Computed values

We ran r2SCAN on Cu₂GeSb₂SiZr₂ (P4̄m2) and found that its formation energy is -0.45 eV/atom.
When S₂Se₃Sn₃Te (P1) is calculated with r2SCAN+rVV10, the formation energy is -0.43 eV/atom.
When Cu₂HgS₄Si (I4̄2m) is calculated with LDA, the hole mass (harmonic mean over directions) is 0.311 m_e.
Experimentally, Bi3S3O2 (I4/mmm) has a volume of 20.31 Å³/atom (diffraction). When Bi3S3O2 (I4/mmm) is calculated with HSE06+D3(BJ), the volume is 19.8 Å³/atom.
We ran HSEsol+SOC on F₄Pt (Fdd2) and found that its calculated band gap is 3.24 eV.
When AgCa₂ (I4/mcm) is calculated with optB88-vdW, the calculated band gap is 0.00 eV.
We ran HLE16 on Mg₃Se₄Zn (P4̄3m) and found that its calculated smallest direct gap is 3.472 eV.
When Hg₂Mg₃S₅ (R3m) is calculated with PET-OMat-S (machine-learned potential), the formation energy is -0.89 eV/atom.